{"formula": "hexagonal Li2Fe3TeO8", "sg": "P6_3mc, no. 186", "xc": "r²SCAN", "max. atomic spin moment ms [μ_B]": 4.032}
{"formula": "rock salt ZrN", "measured": "shear modulus = 153 GPa (rock salt, average shear modulus), Young's modulus = 392 GPa (polycrystal, sound velocity), Poisson's ratio = 0.25", "xc": "PBEsol", "electronic DOS in a window of about ±0.4 eV centered on the Fermi energy [states/eV per atom]": 0.315, "G_Hill [GPa]": 161.5, "E_Hill [GPa]": 404.2, "Voigt-Reuss-Hill Poisson ratio ν_VRH": 0.251, "longitudinal acoustic velocity (polycrystalline average) [km s⁻¹]": 8.100, "transverse wave speed cT in a polycrystalline solid [km s⁻¹]": 4.669}
{"formula": "monoclinic ordered Ge0.25Si0.75", "sg": "C2/m, no. 12", "case": "pressure: 2 GPa", "xc": "Tersoff (force field)", "cell volume per atom [Å³ per atom]": 20}
{"formula": "TaSi2C3", "sg": "P3m1", "xc": "MS2", "electronic DOS in a window of about ±0.2 eV centered on the Fermi energy [states/eV per atom]": 0.320}
{"formula": "Ti4Mo2CN", "sg": "P-3m1", "xc": "PBE", "length of lattice vector a [angstrom]": 2.937, "c-axis length [angstrom]": 14.32, "density ρ [g/cm^3]": 6.356, "⟨dNN⟩ [angstrom]": 2.289, "smallest first-neighbour distance of nitrogen [angstrom]": 2.080, "longest N–neighbour distance in the first coordination sphere [angstrom]": 2.080}
{"formula": "tetragonal Mn3Co3Pt2", "sg": "P4mm, no. 99", "xc": "r²SCAN", "remark": "not the ground state", "cell volume per atom [Å³ per atom]": 14}
{"formula": "trigonal MgSiN2", "sg": "P3m1, no. 156", "case": "+1% isotropic strain within the (0001) plane", "measured": "unstrained MgSiN2 (Pna21): band gap = 5.6 eV (X-ray emission and absorption)", "xc": "RPBE", "calculated electronic band gap [eV]": 1.3}
{"formula": "trigonal ordered Sn0.25Si0.75", "sg": "P3m1, no. 156", "xc": "PET-OMAD-S (machine-learned potential)", "remark": "without LO-TO splitting", "highest optical phonon frequency at Γ [cm-1]": 443}